Calculated properties

When tetragonal TiSe2 (P42/mnm, tetragonal) is calculated with DFT (LDA), the formation energy is -1.03 eV/atom.
We ran DFT-r2SCAN on rhombohedral BiLaZn2O6 (R-3, rhombohedral) and found that its computed band gap is 2.16 eV.
We ran rVV10 on triclinic C46H44N6O2 (P-1, triclinic) (remark: doubtful) and found that its electron effective mass is 1.09 m_e.
We ran mBJ on monoclinic Sn2Cs2O5 (C2/m, monoclinic) (remark: doubtful) and found that its hole mass (harmonic mean over directions) is 7.180 m_e.
We ran DFT-PBEsol on orthorhombic Ti5Si (Cmmm, orthorhombic) (remark: doubtful: it relaxed to a cell whose proportions differ from the given one's by over 8%) and found that its volume is 15.6 Å³/atom.
We ran DFT-HSE06 on EuCl3 (P63/m) and found that its magnetic moment is 1.50 μB/atom.
We ran rVV10 on hexagonal Zn2CuPdSr4 (P-6m2, hexagonal) and found that its elastic constant C33 is 27.21 GPa, its elastic constant C44 is 7.19 GPa, its Poisson's ratio (Hill average) is 0.322, its longitudinal speed of sound in a polycrystal is 2.982 km/s, its transverse speed of sound in a polycrystal is 1.527 km/s and its elastic Debye temperature is 158.6 K.
We ran DFT-PBEsol on trigonal BiAs2Te3 (P-3m1, trigonal) (remark: doubtful: it includes the strain energy of another functional's geometry) and found that its formation energy is -0.05 eV/atom.
We ran DFT-HSE06 on monoclinic NbBi2LiO6 (P21/c, monoclinic) and found that its volume is 12.8 Å³/atom.
When tetragonal Ga5CoLu (P4/mmm, tetragonal) (-1.6% [110] uniaxial strain) is calculated with DFT-r2SCAN, the computed band gap is 0.00 eV. In the lab, unstrained Ga5CoLu (P4/mmm) shows a band gap of 0 eV (a metal, no gap).
When rhombohedral BiCsTe2 (R3m, rhombohedral) is calculated with DFT-r2SCAN, the shear modulus (Hill average) is 14.05 GPa, the Young's modulus (Hill average) is 35.76 GPa, the elastic constant C11 is 42.14 GPa, the elastic constant C12 is 16.78 GPa and the elastic constant C13 is 17.71 GPa.
We ran DFT-r2SCAN on Y3LuTe2SeS (Pm) and found that its density of states within about 0.2 eV of the Fermi level is 0.321 states/eV per atom.